{"formula": "As1 Ga3 In1 N3", "sg": "Cm", "case": "(010) surface, 5.2 Å film", "xc": "r2SCAN", "mean nearest-neighbour distance [angstrom]": 1.994, "film thickness (nucleus to nucleus) [angstrom]": 4.665, "minimum atomic pair distance r_min [angstrom]": 1.861}
{"formula": "Al1 B2 N3", "case": "O_N center in a sheet, 16.7% O", "xc": "r2SCAN+D3(BJ)-ATM", "remark": "doubtful", "valence band maximum below the vacuum level [eV]": 4.11}
{"formula": "Pd2 Sc2 Sn1", "sg": "P4/mbm", "case": "Sb_Sn center, 1 in 6", "xc": "optPBE-vdW", "remark": "doubtful: it includes the strain energy of another functional's geometry", "substitution energy [eV]": -0.11}
{"formula": "ZrGeO4", "sg": "I41/a", "case": "Zn substituting for Ge, 1 in 4", "xc": "HISS", "remark": "doubtful: the cell isn't fully relaxed", "theoretical largest gap near EF [eV]": 3.438, "theoretical electronic gap between occupied and empty levels [eV]": 2.703, "total magnetic moment per cell [Bohr magnetons]": 2, "largest local spin magnetic moment μ_spin [Bohr magnetons]": 0.786}
{"formula": "Al2 Mo1 Ru3", "sg": "P4/mmm", "case": "(110) surface, 8.4 Å film", "xc": "HSE06", "average DOS within approximately ±0.2 eV of the Fermi level [states/eV per atom]": 0.372}
{"formula": "ZrMoO4", "sg": "Cmmm", "case": "neutral Zr vacancy, 24-atom cell, from the pure elements", "xc": "HSE06", "remark": "doubtful: it includes the strain energy of another functional's geometry", "defect formation enthalpy ΔHf [eV]": 7.70}
{"formula": "Fe1 Nb2 V1", "sg": "P4/mmm", "xc": "OFR2", "average DOS within approximately ±0.4 eV of the Fermi level [states/eV per atom]": 0.908}
{"formula": "Ca4 F5 H3", "sg": "P4̄3m", "xc": "PBEsol", "absorption edge at α = 10 μm⁻¹ [eV]": 5.135, "R at 589 nm [%]": 7.002, "real part of the complex refractive index at 589 nm": 1.720, "k (589 nm)": 0.000, "real part of the complex refractive index at 193 nm": 1.890, "k (193 nm)": 0.418}
{"formula": "Ac1 Na1 Pb2 S4", "sg": "I4/mmm", "case": "(100) surface, 14.8 Å film", "xc": "r2SCAN", "EA [eV]": 3.04}
{"formula": "4H-SnS2", "sg": "P63mc", "case": "Se substituting for Sn, 5.56% Se", "xc": "vdW-DF-C09", "theoretical largest gap near EF [eV]": 1.294, "theoretical electronic gap between occupied and empty levels [eV]": 1.294, "measured": "undoped SnS2 (4-layer polytype, P63mc): band gap = 2.22 eV (optical absorption)"}
{"formula": "C1 Cl1 Gd2", "sg": "R3̄m", "case": "(112̄0) surface, 3.6 Å film", "xc": "PBEsol", "magnetic moment [μB/atom]": 3.63}
{"formula": "Cu1 Li2 Sn2", "sg": "I4₁/amd", "case": "(101) surface, 8.6 Å film", "xc": "r2SCAN", "theoretical VBM–CBM gap [eV]": 0.00}
{"formula": "Hf1 S4 Se2 Zr2", "sg": "P3̄m1", "case": "Zr_Hf[0] center, 63-atom cell", "xc": "mTASK", "theoretical largest gap near EF [eV]": 1.421, "theoretical electronic gap between occupied and empty levels [eV]": 1.421}
{"formula": "Pt2Cu3Al2", "sg": "R3m", "xc": "EAM (force field)", "remark": "doubtful: it relaxed to a cell whose proportions differ from the given one's by over 8%", "polycrystalline shear modulus in the Voigt-Reuss-Hill approximation [GPa]": 39.89, "VRH Young's modulus [GPa]": 108.7, "elastic modulus C11 [GPa]": 209.1, "elastic modulus C12 [GPa]": 113.4, "elastic modulus C13 [GPa]": 84.94, "elastic modulus C33 [GPa]": 200.3}
{"formula": "Ge1 La8 S3 Se4", "sg": "R3̄m", "case": "V_La[0] center (next to 3 S and 3 Se), 32-atom cell, from the pure elements", "xc": "r2SCAN+D3(BJ)", "defect formation enthalpy ΔHf [eV]": 2.58}
{"formula": "Al2 Au2 Cu3", "case": "(001) slab, about 13 Å thick (on the ordered crystal's own axes), with Si for the outermost Al", "xc": "HSE06", "average DOS within approximately ±0.2 eV of the Fermi level [states/eV per atom]": 0.337}
{"formula": "Ga3Al4PAs6", "sg": "Cm", "xc": "HSE06", "theoretical largest gap near EF [eV]": 2.120, "theoretical electronic gap between occupied and empty levels [eV]": 2.120}
{"formula": "KTlCl₂", "sg": "P4/mmm", "case": "Rb-on-K substitution, 1 in every 8 substituted", "xc": "PBEsol+D3(BJ)", "theoretical largest gap near EF [eV]": 2.003, "theoretical electronic gap between occupied and empty levels [eV]": 2.003}
{"formula": "D019 YAl₃", "case": "Si_Al center, 1 in 18", "xc": "LDA", "remark": "doubtful: it includes the strain energy of another functional's geometry", "substitution energy [eV]": -0.23}
{"formula": "Rb1 Sb1 Sr1", "sg": "P4/nmm", "case": "(100) surface, 11.2 Å film", "xc": "HSE06", "theoretical VBM–CBM gap [eV]": 1.33}
{"formula": "Br6 Cs2 Ta1", "sg": "Fm3̄m", "case": "(110) surface, 15.1 Å film", "xc": "rev-vdW-DF2", "average DOS within approximately ±0.2 eV of the Fermi level [states/eV per atom]": 1.234}
{"formula": "Br3 Cl1 Li8 O2", "sg": "Amm2", "xc": "PBEsol+D3", "reciprocal of the direction-averaged inverse hole effective mass [mₑ]": 1.528, "mixing enthalpy with respect to I4/mmm Li₄OBr₂ and I4/mmm Li₄OCl₂ [meV/atom]": 3.912}
{"formula": "Cd4 Se1 Te3", "sg": "Amm2", "xc": "BLYP", "remark": "doubtful: it includes the strain energy of another functional's geometry", "enthalpy of formation [eV per atom]": -0.53}
{"formula": "SiSe2", "sg": "P21/c", "case": "Ir substituting for Si (site 2 of 2), 1 in 8", "xc": "PBEsol", "remark": "doubtful: it includes the strain energy of another functional's geometry", "substitution energy [eV]": 2.68}
{"formula": "KCuO2", "sg": "Cmcm", "xc": "r2SCAN", "volume per atom [Å³ per atom]": 17.3, "measured": "volume = 17.33 Å³/atom (diffraction)"}
{"formula": "As2 K2 Pt1", "sg": "Cmcm", "xc": "r2SCAN", "a [angstrom]": 6.437, "b-axis length [angstrom]": 14.29, "cell parameter along the c axis [angstrom]": 6.127, "density ρ [g/cm3]": 4.988, "mean nearest-neighbour distance [angstrom]": 2.804, "minimum atomic pair distance r_min [angstrom]": 2.424, "measured": "a = 6.465 Å (on the paper's own axes)"}
{"formula": "Pd1 Se2", "sg": "Pa3̄", "xc": "PBEsol", "enthalpy of formation [eV per atom]": -0.30}
{"formula": "Cs2MoO2S2", "sg": "C2/c", "xc": "LDA", "remark": "doubtful: it relaxed to a cell whose proportions differ from the given one's by over 8%", "volume per atom [Å³ per atom]": 25.3}
{"formula": "Ag1 S1 Se1 Y1", "sg": "R3̄m", "case": "P_S center, 1 in 8", "xc": "mBEEF", "total magnetic moment per cell [Bohr magnetons]": 0.998, "largest local spin magnetic moment μ_spin [Bohr magnetons]": 0.254}
{"formula": "Bi1 Cu1 Mn1 Se3", "sg": "P2₁/m", "case": "(010) surface, 7.8 Å film", "xc": "HISS", "remark": "not the ground state", "EA [eV]": 4.05}
{"formula": "Ag1 Pd1 Zr1", "sg": "I4mm", "case": "(110) surface, 4.9 Å film", "xc": "r2SCAN", "average DOS within approximately ±0.2 eV of the Fermi level [states/eV per atom]": 0.776}
{"formula": "Cd5 Hg2 S6 Se1", "sg": "Imm2", "xc": "r2SCAN+rVV10", "theoretical largest gap near EF [eV]": 0.654, "theoretical electronic gap between occupied and empty levels [eV]": 0.654}